First-principles data

ZrNiZnAl in #187
functional: SevenNet-0 (machine-learned potential)
remark: without LO-TO splitting
highest Γ-point phonon frequency: 304 1/cm

MgO in R3m
functional: r2SCAN+D4
remark: without LO-TO splitting
highest Γ-point phonon frequency: 664 1/cm
observed: MgO (rocksalt, Fm-3m): highest zone-centre phonon 396.5 cm⁻¹ (single crystal, 295 K, infrared reflectance)

ScZr4Sn in Cmmm
functional: DFT (PBEsol)
remark: without LO-TO splitting
highest Γ-point phonon frequency: 218 1/cm

GaAlPAs in R3m
functional: GFN1-xTB (tight binding)
remark: without LO-TO splitting
highest Γ-point phonon frequency: 386 1/cm